When Cu2GeS3 in Imm2 is calculated with DFT-r2SCAN, the calculated bandgap energy is 0.00 eV. In experiments on Cu2GeS3 (Cc), the band gap is 1.59 eV (exciton photoluminescence).
We ran DFT-r2SCAN on Ni47Cu16Sn in I4/mmm and found that its theoretical density is 9.33 g/cm³, its energy above the convex hull of competing phases is 63 meV/atom, its cohesive energy is 4.39 eV per atom and its density of states at the Fermi energy is 0.77 per eV per atom.
We ran HSE06+D3 on SbAs7Te8Se4 in R3m (no spin) and found that its calculated bandgap energy is 0.52 eV.
We ran DFT-r2SCAN on ZrAl2 (210) in Fd-3m and found that its surface energy is 1.88 J m-2.
When FeGeO3 clinopyroxene is calculated with r2SCAN+U, the shear modulus G is 53 GPa and the Young's modulus of elasticity is 139 GPa.
We ran r2SCAN+rVV10 on K2Ge2O5 in C2/c and found that its enthalpy of formation is -1.93 eV per atom.
We ran DFT-r2SCAN on Cu3Mo2O9 in P-1 (remark: the crystal is unstable) and found that its energy cost of O2 loss is 3.02 eV per molecule.
We ran DFT-r2SCAN on Ca2MgPt2 in Immm and found that its net spin moment is 0.00 Bohr magnetons per atom.
We ran DFT-r2SCAN on AgCuCdSiS4 in Pc (elements: metals) and found that its lowest energy change on exchanging the positions of two dissimilar atoms is 0.18 eV.
When CsAsBr4 in P-1 is calculated with r2SCAN+rVV10, the net spin moment is 0.00 Bohr magnetons per atom.
We ran DFT-HSE06 on LaHfSbO6 in P312 and found that its calculated minimum vertical gap between the valence and conduction bands is 5.27 eV.
We ran DFT-r2SCAN on spinel Fe2GeO4 (331) and found that its workfunction is 4.42 eV.
When TmAgW2O8 (100) in P2/c is calculated with DFT-r2SCAN (remark: 4f levels left out), the ionisation energy I at the semilocal level is 5.79 eV and the electron affinity at the semilocal level is 3.53 eV.
When Sr8LaZr7O24 in P-1 is calculated with r2SCAN0 (remark: the magnetic order is undecided), the net spin moment is 0.03 Bohr magnetons per atom.
We ran DFT-r2SCAN on K2Sn2Se5 in C2/c and found that its atomic volume is 30.6 A^3/atom.
We ran DFT-r2SCAN on VFeB in Pnma and found that its enthalpy of formation is -0.50 eV per atom.
We ran r2SCAN+rVV10 on Pb27Sn8MoTe36 in Pmm2 and found that its atomic volume is 33.4 A^3/atom.
We ran DFT-r2SCAN on La4ThN4 in R-3m and found that its elongation of the equilibrium morphology is 1, its degree of flatness of the equilibrium particle shape is 1.55, its area fraction of the dominant facet family in the Wulff shape is 36 %, its average surface energy of the equilibrium crystal shape is 0.75 J m-2, its formation energy of a 5 nm nanoparticle is -1.312 eV per atom and its sphericity of the equilibrium crystal shape is 0.86.
When Fe3Pd4 in I4/mmm is calculated with DFT-r2SCAN, the shear modulus G is 68 GPa and the Young's modulus of elasticity is 181 GPa.
We ran DFT-HSE06 on orthorhombic GeS in Pnma and found that its calculated bandgap energy is 1.69 eV. When GeS (Pnma) is measured, the band gap is 1.8 eV (orthorhombic).
We ran DFT-r2SCAN on NdZrIr in Pnma and found that its enthalpy of formation is -0.74 eV per atom.
We ran DFT-r2SCAN on Hf6N (11-23) in P-31c and found that its surface energy is 2.17 J m-2.
We ran DFT-r2SCAN on a neutral N vacancy in Hf6N5 in C2/m and found that its M_tot(with vacancy) − M_tot(pristine) is 0.00 μ_B.
We ran HSE06 with spin-orbit coupling where it matters, at 300 K on BaSn(AsO4)2 in C2/m and found that its electron density-of-states effective mass (HSE06) is 0.47 m_0.
We ran DFT-r2SCAN on AgCdGaTe3 in Cm and found that its atomic volume is 32.2 A^3/atom.
We ran r2SCAN+U+rVV10 on gamma-Mg2GeO4 and found that its theoretical density is 4.41 g/cm³. Experiment gives it a density of 4.38 g/cm³ (spinel).
When thortveitite-type Sc2Ge2O7 in C2/m is calculated with DFT-r2SCAN, the atomic volume is 12.5 A^3/atom.
We ran DFT-r2SCAN on Ca3Ni2Sn3 in Cmcm and found that its theoretical density is 5.31 g/cm³, its energy above the convex hull of competing phases is 8 meV/atom, its cohesive energy is 3.71 eV per atom and its density of states at the Fermi energy is 0.68 per eV per atom.
We ran r2SCAN+rVV10 on LaNb(PO4)2(SO4) in Cc and found that its calculated bandgap energy is 2.99 eV.
When Cu3Au-type ScPt3 (111) is calculated with DFT-r2SCAN, the workfunction is 4.85 eV.
When Ta5Te2 (001) in I4/mmm is calculated with r2SCAN+rVV10, the workfunction is 3.84 eV.
We ran DFT-HSE06 on Rb2ZnSnSe4 in I-4 and found that its calculated bandgap energy is 2.30 eV.